Computed values

Q: What does SevenNet-l3i5 (machine-learned potential) give for the (110) surface of TiVAl2 intermetallic in P4/mmm, #123 (3.8-Å-thick slab)?
A: The surface energy γ is 1.72 J/m².

Task: estimate the PET-OMat-S (machine-learned potential) result for clinopyroxene CaZnGe2O6.
Answer: volume per atom 12.5 Å³ per atom
In the lab, it shows a volume of 12.01 Å³/atom (298 K, diffraction).

Task: estimate the DFT-HSE06 result for the (010) surface of Ge2STe in P21/m, #11 (10.0-Å-thick slab).
Answer: average nearest-neighbor distance 2.463 angstrom, separation of the film's two opposite outermost atomic planes 8.112 angstrom and shortest nearest-neighbor distance 2.216 angstrom

Task: estimate the DFT (LDA) result for the Vac_{In}⁰ defect (site 3 of 3) in In3Ga4AsSb6 in P1, #1 (calculated in a cell of 28 atoms).
Answer: calculated energy of the lowest unoccupied state relative to the highest occupied state 0.000 eV